Simulation summary

1. MgAg<sub>2</sub>SiPo<sub>4</sub> (I-4), temperature: 300: Boltzmann equation in PET-MAD, on a structure that the potential relaxed and DFT didn't average phonon thermal conductivity at 300 K from Boltzmann transport with an ML potential 1.26 W/(m·K), lattice thermal conductivity along the most conductive direction at 300 K from the Boltzmann transport equation with a machine-learned potential 1.31 W/(m·K), smallest eigenvalue of κ<sub>lat</sub> (ML potential, phonon BTE, T = 300 K) 1.23 W/(m·K), κ<sub>L</sub> anisotropy (max/min) at 300 K from the phonon BTE with an ML potential 1.06, average isotopically pure lattice thermal conductivity at 300 K (BTE, machine-learning potential) 1.27 W/(m·K), phonon ⟨Γ/ω⟩ at 300 K (MLIP, BTE) 2.45 %
2. ZnO (P6cc), temperature: 300: Boltzmann equation in PET-MAD, on a structure that the potential relaxed and DFT didn't average phonon thermal conductivity at 300 K from Boltzmann transport with an ML potential 11.23 W/(m·K), average isotopically pure lattice thermal conductivity at 300 K (BTE, machine-learning potential) 11.67 W/(m·K), phonon ⟨Γ/ω⟩ at 300 K (MLIP, BTE) 2.35 %, ratio of coherences' conductivity κ<sub>C</sub> to total lattice thermal conductivity at 300 K (Boltzmann equation, machine-learned force field) 3.37 %, MLIP-BTE ratio of four-phonon to total scattering for heat-conducting modes at T = 300 K 10.2 %, mean free path above which phonons carry half of the heat at 300 K (Boltzmann transport, machine-learned potential) 147.2 nm [observed: ZnO (P63mc): thermal conductivity 60 W/(m K) (300 K)]
3. VF<sub>2</sub> (Pmn2<sub>1</sub>), temperature: 300: Boltzmann equation in PET-OMat, on a structure that the potential relaxed and DFT didn't (remark: without scattering by spins) average phonon thermal conductivity at 300 K from Boltzmann transport with an ML potential 10.80 W/(m·K), lattice thermal conductivity along the most conductive direction at 300 K from the Boltzmann transport equation with a machine-learned potential 21.26 W/(m·K), smallest eigenvalue of κ<sub>lat</sub> (ML potential, phonon BTE, T = 300 K) 5.04 W/(m·K), κ<sub>L</sub> anisotropy (max/min) at 300 K from the phonon BTE with an ML potential 4.22, average isotopically pure lattice thermal conductivity at 300 K (BTE, machine-learning potential) 10.80 W/(m·K), lattice thermal conductivity κ<sub>a</sub> at 300 K (Boltzmann transport, ML potential) 21.26 W/(m·K)
4. RbBa<sub>2</sub>GaTe<sub>4</sub> (Pnma), temperature: 300: Boltzmann equation in PET-MAD, on a structure that the potential relaxed and DFT didn't average phonon thermal conductivity at 300 K from Boltzmann transport with an ML potential 0.27 W/(m·K), lattice thermal conductivity along the most conductive direction at 300 K from the Boltzmann transport equation with a machine-learned potential 0.30 W/(m·K), smallest eigenvalue of κ<sub>lat</sub> (ML potential, phonon BTE, T = 300 K) 0.24 W/(m·K), κ<sub>L</sub> anisotropy (max/min) at 300 K from the phonon BTE with an ML potential 1.27, average isotopically pure lattice thermal conductivity at 300 K (BTE, machine-learning potential) 0.27 W/(m·K), phonon ⟨Γ/ω⟩ at 300 K (MLIP, BTE) 7.35 %